Simulation summary

compound; space group; case; theory; result; lab value
CaNiAuSi2; I-4m2; -; MS2; DOS within ~0.2 eV of E_F 0.519 states/eV per atom; -
ZnHgS2; Pmn21; +0.75% biaxial strain in the (001) plane; DFT-HSE06; calculated electronic band gap 1.51 eV; -
Heusler MnFe2Si; -; (110)-plane biaxial strain: +0.8%; DFT (LDA); total magnetic moment per atom 0.75 μ_B/atom; unstrained MnFe2Si (Fm-3m): saturation moment per atom 0.525 μB (magnetization)
KYIn2I3Cl3; P1; -; PET-OMAD-S (machine-learned potential); θ_D^el 95.15 K; -